Calculated properties

According to PBEsol, Hf2O8TiW (space group Pmmm) (+1.6% axial strain in the [100] direction) has a net magnetization of 0.08 μB per atom.

According to GFN1-xTB (tight binding), 2H-AsIn has a volume of 28.1 A^3/atom. Experimentally, AsIn (F-43m) has a volume of 27.79 Å³/atom (diffraction).

According to r2SCAN, AlAs3Lu2 (space group P-6m2) has a N(E) within ~0.2 eV of E_F of 0.152 states/eV per atom.

According to PBEsol, CoCu (space group Pmm2) (-1.5% biaxial strain in the (001) plane) has a distance from copper to the furthest atom in its first coordination sphere of 2.601 Å and an ε_⊥ (normal to the (001) plane) of 1.382 %.

According to HSE06, CdI2-type HfSe2 has a calculated minimum direct band gap of 2.220 eV. When it is measured, the smallest direct gap is 2.02 eV (1T, reflectivity).

According to PBE, YLuO3 (space group P-3m1) has a directionally averaged hole effective mass (harmonic mean) of 1.197 m0.

According to LDA, Ti2Mo2C3Si (space group P63/mmc) (-1.6% biaxial strain in the (0001) plane) has a N(E) within ~0.4 eV of E_F of 0.454 states/eV per atom.

At the LDA level, SbScSe2Te (space group R3m) (+0.75% axial strain in the [1-100] direction) shows a directionally averaged hole effective mass (harmonic mean) of 0.403 m0, an E_strain of 0.331 meV/atom and an axial stress under uniaxial loading (tensile positive) of 0.548 GPa.

According to PBEsol, WTiO4 (space group Cmmm) (at 8 GPa) has an a-axis lattice constant of 6.564 Å, a lattice constant b of 6.779 Å, a length of lattice vector c of 2.806 Å, a D_calc of 7.864 g cm⁻³ and a mean distance to the closest neighbouring atom of 1.946 Å.

At the HSE06@PBE level, a 2D slab of Bi2O4Sr (ε_biax = +0.75% in plane) shows a calculated bandgap of 4.09 eV.

According to SevenNet-0 (machine-learned potential), CeCdCuO4 (space group I4mm) (remark: without LO-TO splitting) has an ω_max(Γ) of 464 cm⁻¹.

At the rev-vdW-DF2 level, MgSO4 (space group Cmcm) shows a calculated bandgap of 5.73 eV.

At the r²SCANh level, MoSi6W2 (space group C222) shows a calculated minimum direct band gap of 1.078 eV.

According to MACE-MPA-0 (machine-learned potential), CaPbPt2Zr (space group Cmmm) (external pressure of 2 GPa) has a volume of 21.4 A^3/atom.

At the PBE+D3(BJ) level, Ag2PNS4 (space group Cm) (+1.6% biaxial strain in the (001) plane, other dimensions held) shows a mean distance to the closest neighbouring atom of 2.035 Å, a shortest N nearest-neighbour distance of 1.643 Å and a distance from nitrogen to the furthest atom in its first coordination sphere of 1.645 Å.

At the LDA level, Al2CS (space group R3m) (+1% axial strain in the [11-20] direction) shows a lowest Γ-point phonon frequency excluding acoustic modes (imaginary reported as negative) of 143.0 cm⁻¹.